Task: estimate the DFT (PBE) result for the (001) surface of cerussite (PbCO3) (12.8 Å film).
Answer: mean distance to the nearest neighbour 1.550 Å, distance between the film's outermost nuclei 11.61 Å and shortest distance between two atoms 1.271 Å

Q: What does HSE03 give for a two-dimensional structure of β-PbO (1 layer)?
A: The computed smallest direct gap is 3.535 eV.
As measured, bulk PbO (P4/nmm) has a smallest direct gap of 2.84 eV (300 K, optical absorption).

Task: estimate the SevenNet-l3i5 (machine-learned potential) result for Ga3AlSc2N6 (C2/m).
Answer: energy of formation -0.86 eV/atom

Task: estimate the PET-OMAD-S (machine-learned potential) result for the (010) surface of BiGaZr2 (Amm2) (5.9 Å film).
Answer: surface energy 1.49 J/m2